First-principles data

Measurements on BiOBr (P4/nmm) find a band gap of 2.8 eV (matlockite (PbFCl type), approximate). tetragonal bismuth oxide bromide was studied in rev-vdW-DF2, where its theoretical VBM–CBM gap equals 2.12 eV.
GeSiO4 (C2221) (+1% biaxial strain in the (010) plane, other dimensions held) was studied in HSE06+D3(BJ), where its theoretical lowest direct bandgap equals 6.300 eV.
Cd3Cu5O8 (cadmium copper oxide) (Imm2, No. 44) was studied in LDA (remark: doubtful: it includes the strain energy of another functional's geometry), where its formation enthalpy equals -0.74 eV atom⁻¹.
A 2D sheet of BiSbI6 was studied in LDA (remark: without LO-TO splitting), where its ω_max(Γ) equals 172 cm^-1.
GaAlSb2 (gallium aluminum antimonide) (P-4m2, No. 115) was studied in PBE, where its theoretical VBM–CBM gap equals 0.40 eV.
CoNiAsI (P3m1) was studied in rSCAN, where its theoretical VBM–CBM gap equals 0.00 eV.
Ag6AlSb (silver aluminum antimonide) (Pmm2, No. 25) (uniaxial strain ε = -1% along [010]) was studied in vdW-DF-C09, where its DOS near EF (about ±0.2 eV) equals 0.279 states/eV per atom.
Within PET-OMAD-S (machine-learned potential), the Ag-In compound Ag9In5 (P3m1, No. 156) (remark: without LO-TO splitting) is found to have an ω_max(Γ) of 174 cm^-1.
Within PBE+D3, HgCd2Te3 (mercury cadmium telluride) (P3m1, No. 156) (remark: without LO-TO splitting) is found to have an ω_max(Γ) of 154 cm^-1.
Within PBE, Hf2ZrTiO8 (hafnium zirconium titanium oxide) (P2, No. 3) is found to have a smallest first-neighbour distance of oxygen of 1.973 Å and a longest O bond length in the first coordination shell of 2.176 Å.
Within r2SCAN, Mg3CuO4 (magnesium copper oxide) (Cm, No. 8) is found to have a DOS near EF (about ±0.4 eV) of 0.220 states/eV per atom.
Within r2SCAN+rVV10, indium oxyfluoride (InOF) (Fddd, No. 70) is found to have a frequency of the lowest Γ-point optical mode (negative values denote imaginary frequencies) of -38.55 cm^-1.
Within PET-OMat-S (machine-learned potential), MnFePd3Ni3 (P-4m2) is found to have a formation enthalpy of -0.12 eV atom⁻¹.
In experiments on Hg2OI (C2/c), a = 17.603, b = 6.981, c = 6.701 Å (crystal structure determination, on the paper's own axes). Hg2OI (C2/c, No. 15) (uniaxial strain ε = -0.8% along [100]) was studied in PBE+D3(BJ), where its a-axis length equals 17.77 Å, its unit cell dimension b equals 7.075 Å, its c lattice constant equals 6.677 Å, its ρ equals 8.761 g/cm^3, its mean distance to the closest neighbouring atom equals 2.381 Å and its smallest first-neighbour distance of oxygen equals 2.142 Å.
alpha-tin monoselenide (Pnma, No. 62) (strained +2.4% in shear between [001] and [100]) was studied in r2SCAN+rVV10, where its frequency of the lowest Γ-point optical mode (negative values denote imaginary frequencies) equals 32.77 cm^-1.
Measurements on BN (P63mc) find a bulk modulus of 410 GPa (wurtzite). Within PET-OMat-S (machine-learned potential), w-boron nitride (P6_3mc, No. 186) is found to have a bulk modulus B0 of 360 GPa.
Experimentally, Cu2ZnSnSe4 (I-4) at ambient pressure has a highest zone-centre phonon of 236 cm⁻¹ (powder, Raman). CZTSe (Cu2ZnSnSe4) (I-42m, No. 121) (P = 4 GPa) was studied in MACE-MPA-0 (machine-learned potential) (remark: without LO-TO splitting), where its ω_max(Γ) equals 231 cm^-1.
Experiment gives Si (Fd-3m) a shear modulus of 65 GPa. Experiment gives Si (phase not stated) a Young's modulus of 170 GPa (polycrystal, 298 K, polysilicon, uncertainty 10 GPa). hexagonal diamond Si (P63/mmc) was studied in PBE, where its modulus of rigidity (Hill average) equals 64.19 GPa, its E_VRH equals 154.9 GPa, its C11 equals 183.9 GPa, its C12 equals 46.37 GPa and its C13 equals 30.78 GPa.
Within PBEsol, In2GaAlSbAs3 (Pmm2, No. 25) (uniaxial strain ε = +2% along [010]) is found to have a strain energy per atom of 2.442 meV/atom and a uniaxial tensile stress (negative in compression) of 1.528 GPa.
monoclinic indium germanate (uniaxial strain ε = +1.2% along [001]) was studied in PBE+D3, where its average electron effective mass equals 0.24 m_e.
rock-salt scandium mononitride (Fm-3m, No. 225) (biaxially strained by +3.6% in the (001) plane) was studied in PW91, where its strain energy per atom equals 34.95 meV/atom and its mean biaxial stress (tension positive) equals 12.53 GPa.
Within PBEsol+U, a 2D sheet of CrGaS2I2 is found to have a magnetic moment of 0.50 μB per atom.
Within optB86b-vdW, zinc gallium selenide (ZnGa2Se4) (Aem2, No. 39) (remark: doubtful: it includes the strain energy of another functional's geometry) is found to have a formation enthalpy of -0.61 eV atom⁻¹.
Ni3SeO6 (R3, No. 146) (biaxially strained by +1% in the (10-10) plane) was studied in PBE+U (remark: not the ground state), where its highest spin moment of any atom equals 1.806 μ_B.
Within PBE, Ba3SrO2Br4 (Cm) is found to have an average electron effective mass of 0.37 m_e.
A 2D sheet of Cd2PCl (uniaxial ΔL/L0 = +1.6% along the in-plane direction orthogonal to a shortest lattice vector) was studied in MS2 (remark: doubtful: the gap is so narrow that the bands may be crossed or inverted), where its theoretical VBM–CBM gap equals 0.10 eV.
Experiment gives WSe2 (P63/mmc) a refractive index of 4.5 (at 589 nm, only one index listed). Within PBE+D3(BJ), 2H-tungsten diselenide is found to have a frequency of the lowest Γ-point optical mode (negative values denote imaginary frequencies) of 26.56 cm^-1, an average electronic part of the relative permittivity of 13.09 and a static refractive index n(0) averaged over directions of 3.617.
Within PBEsol, Fe4CoPtNi4 (Pm) (+1.5% biaxial strain in the (001) plane) is found to have a DOS near EF (about ±0.2 eV) of 0.839 states/eV per atom, a spin polarization near EF of -57.68 % and a highest spin moment of any atom of 2.824 μ_B.
Within PBE, MnVBi2 (P-3m1) is found to have a formation enthalpy of 0.28 eV atom⁻¹.
Within GFN1-xTB (tight binding), Zr2SnPtS8 (zirconium tin platinum sulfide) (C2/m, No. 12) (biaxially strained by -1.2% in the (100) plane) (remark: doubtful: the gap is so narrow that the bands may be inverted) is found to have an average electron effective mass of 0.47 m_e.
A sheet of WMoTe4 (+2% biaxial strain in its plane) was studied in r2SCAN, where its E_vac − E_CBM equals 4.11 eV.
Within HSE06@PBE, MgZnSn2O6 (R3) is found to have a theoretical VBM–CBM gap of 3.79 eV.